Task: estimate the PBEsol result for SnCa2O4 (No. 55).
Answer: V/N 12.9 Å³/atom
In experiments on it, the volume is 13.02 Å³/atom (diffraction).

Task: estimate the r2SCAN+D3(BJ)-ATM+SOC result for La2ZrTaGe2 (Immm).
Answer: enthalpy of formation -0.63 eV/atom